{"formula": "BaBi2Cs2Sr", "sg": "#115", "xc": "BLYP", "volume [Å³/atom]": 57.3}
{"formula": "A15 Nb3Rh", "xc": "r2SCAN meta-GGA", "density of states within about 0.2 eV of the Fermi level [states/eV per atom]": 0.657, "shear modulus (Hill average) [GPa]": 93.66, "Young's modulus (Hill average) [GPa]": 245.3, "elastic constant C11 [GPa]": 400.6, "elastic constant C12 [GPa]": 121.5, "elastic constant C44 [GPa]": 71.35}
{"formula": "NSe", "sg": "C2/c", "xc": "r2SCAN+D3(BJ)", "shortest distance from N to its first shell of neighbours [Å]": 1.784, "longest distance from N to its first shell of neighbours [Å]": 1.791}
{"formula": "AuN2SiTi4", "sg": "#187", "xc": "mBEEF", "energy of formation [eV/atom]": -1.22}
{"formula": "BaIrGe2", "sg": "R-3m", "xc": "DFT-LDA", "bulk modulus [GPa]": 94}
{"formula": "cubic BaNbO3", "xc": "r2SCAN meta-GGA", "density of states within about 0.4 eV of the Fermi level [states/eV per atom]": 0.255}
{"formula": "TaW3", "sg": "#223", "xc": "MS2", "remark": "doubtful", "density of states within about 0.2 eV of the Fermi level [states/eV per atom]": 0.675}
{"formula": "LaNi2ScSn2", "sg": "#164", "xc": "HSE06 hybrid DFT", "volume [Å³/atom]": 20.9}
{"formula": "Fe2GeSiY", "sg": "#107", "case": "(001) plane strained biaxially by +1.5%", "xc": "HSE06 hybrid DFT", "remark": "doubtful: it relaxed to a cell whose proportions differ from the given one's by over 8%", "density of states within about 0.2 eV of the Fermi level [states/eV per atom]": 0.239, "spin polarisation near the Fermi level [%]": -24.64, "largest spin moment on one atom [μB]": 3.083, "energy relative to the unstrained cell [meV/atom]": -286.6, "mean in-plane stress, positive in tension [GPa]": 3.721}
{"formula": "indium phosphate", "sg": "#141", "xc": "GGA-PBEsol", "volume [Å³/atom]": 11.1, "observed": "InPO4 (Cmcm): volume = 11.75 Å³/atom (diffraction)"}
{"formula": "LiNi", "sg": "#166", "case": "using the MgNi cell parameters", "xc": "SCAN", "density of states within about 0.2 eV of the Fermi level [states/eV per atom]": 0.406, "spin polarisation near the Fermi level [%]": -32.28, "largest spin moment on one atom [μB]": 0.696}
{"formula": "monoclinic ZrO2", "sg": "P21/c", "case": "at 15 GPa", "xc": "HSE06+BSE", "refractive index at 589 nm with excitons": 2.341, "observed": "ZrO2 (baddeleyite, P21/c) at ambient pressure: refractive index = 2.18 (at 589 nm, mean over polarisations)"}
{"formula": "In3AlP2As2", "sg": "Amm2", "case": "+1% uniaxial strain along [001]", "xc": "HSE06 hybrid DFT", "lowest optical phonon at the zone centre (negative if imaginary) [cm⁻¹]": 48.89}
{"formula": "Se2TaTe2W", "sg": "#156", "xc": "SCAN", "remark": "doubtful: it includes the strain energy of another functional's geometry", "energy of formation [eV/atom]": -0.38}
{"formula": "S2Se4Sn3", "sg": "#164", "case": "(0001) plane strained biaxially by +4.5%", "xc": "HSE06+D3", "lowest optical phonon at the zone centre (negative if imaginary) [cm⁻¹]": 13.14}
{"formula": "hexagonal gallium telluride", "sg": "#194", "case": "shear strain of +3.6% between the [11-20] and [1-100] directions", "xc": "rVV10", "lowest optical phonon at the zone centre (negative if imaginary) [cm⁻¹]": 16.10}